First-principles data

compound, space group, theory, remark, result, measured
monoclinic In3P3Se4S8, C2, HSE06+D3, -, computed E_g^dir 3.18 eV; bandgap calculated with spin–orbit coupling (SOC) 2.93 eV; density ρ 3.85 g/cm^3; energy relative to competing phases 27 meV per atom, -
perovskite samarium scandium oxide, -, HSE06, 4f levels left out, computed E_g^dir 6.23 eV, "SmScO3 (Pnma): band gap = 5.55 eV (film, ellipsometry)"
Ca2BiBr, I41/amd, HSE06, -, computed E_g^dir 1.65 eV, -
orthorhombic Li4MgO3, Imm2, HSE06, -, computed E_g^dir 6.06 eV; density ρ 2.21 g/cm^3; energy relative to competing phases 63 meV per atom, -
Al4SiC4, P63mc, r²SCAN+rVV10, -, computed E_g^dir 2.14 eV, "smallest direct gap = 3.2 eV (hexagonal wurtzite-type Al4SiC4, phase modulated spectroscopic ellipsometry)"
SbF5, C2/c, HSE06, -, computed E_g^dir 6.45 eV; bandgap calculated with spin–orbit coupling (SOC) 6.31 eV, -
cubic Zn4Se3S, P-43m, HSE06, -, computed E_g^dir 2.50 eV; bandgap calculated with spin–orbit coupling (SOC) 2.38 eV; density ρ 4.93 g/cm^3; energy relative to competing phases 8 meV per atom, -
MgSc2O4, Cmcm, r2SCAN, -, computed E_g^dir 3.70 eV, -
trigonal K2W4O13 (dipotassium tetratungstate), P-3, HSE06, -, computed E_g^dir 3.87 eV, -
Cs3TeF, Pm-3m, HSE06, -, computed E_g^dir 3.16 eV, -
triclinic Cs2GaBTe5, P-1, r²SCAN+rVV10, -, computed E_g^dir 1.72 eV, -
orthorhombic TlNbB2O6, Pna21, HSE06, -, computed E_g^dir 4.88 eV; bandgap calculated with spin–orbit coupling (SOC) 4.69 eV, -
Mo2Re3O2N8H5, Cm, HSE06, -, computed E_g^dir 1.12 eV, -
trigonal Na3LaAs2, P-3m1, HSE06, -, computed E_g^dir 2.04 eV; bandgap calculated with spin–orbit coupling (SOC) 1.42 eV, -
orthorhombic Cs2MgCl4, Pnma, HSE06, -, computed E_g^dir 6.51 eV, -
VO2(IO3), P2, HSE06, -, computed E_g^dir 2.23 eV, -
orthorhombic Y2TeO6, P212121, HSE06, -, computed E_g^dir 5.43 eV; density ρ 5.64 g/cm^3; energy relative to competing phases -126 meV per atom, -
triclinic Nd(NH2SO3)3·2H2O, P-1, HSE06, 4f levels left out, computed E_g^dir 7.49 eV, -
monoclinic NaSr2CoN3, P21/m, HSE06, -, computed E_g^dir 1.18 eV, -
tetragonal Mg2ZnBeTe4, I-42m, HSE06, -, computed E_g^dir 2.80 eV, -
Sc2Al2C3, R-3m, HSE06, -, computed E_g^dir 1.36 eV; density ρ 3.56 g/cm^3; energy relative to competing phases -45 meV per atom, -
Cs2Al4Sb3Te2I, P-4m2, HSE06, -, computed E_g^dir 1.69 eV, -
hexagonal AcI3 (actinium(III) iodide), P63/mmc, HSE06, -, computed E_g^dir 2.95 eV, -
tetragonal (CO2)(SO2F2), P-421m, HSE06, -, computed E_g^dir 7.57 eV, -